Computed values

* beta-Ge<sub>3</sub>N<sub>4</sub> (space group #176), (0001) facet, film thickness 7.7 Å: PBEsol ionization potential 6.00 eV
* NbMoN2 (space group P-6m2), (11-20) surface, 8.9 Å film: AM05 workfunction 3.84 eV
* Zr<sub>4</sub>CN<sub>3</sub> (space group #47), substitutional selenium on the carbon site, substitution level 1/4: PBE DOS within ~0.4 eV of E<sub>F</sub> 0.331 states/eV per atom
* CrOBr (space group Pmmn), sheet, 1 layer: rev-vdW-DF2 net spin moment 1.00 μB/atom
* MgPb<sub>3</sub>O<sub>4</sub> (space group #107): rev-vdW-DF2 conduction-band effective mass 0.48 m_e
* Pt<sub>3</sub>CoSi<sub>4</sub> (space group #11): PBEsol mass per unit volume 11.23 g/cc, nearest-neighbor distance averaged over all atoms 2.357 Å, unit-cell edge length a 5.389 Å, length of lattice vector b 3.518 Å, lattice parameter c 11.80 Å, conventional unit cell angle β 90.21 degrees
* Ti (space group #225): PET-OMat-S (machine-learned potential) mean atomic volume 17.2 Å³/atom; vs experiment: Ti (P63/mmc): volume 17.64 Å³/atom (diffraction)
* YNiSi3 (space group Cmmm), (100) surface, 5.8 Å film: PBE DOS within ~0.2 eV of E<sub>F</sub> 0.477 states/eV per atom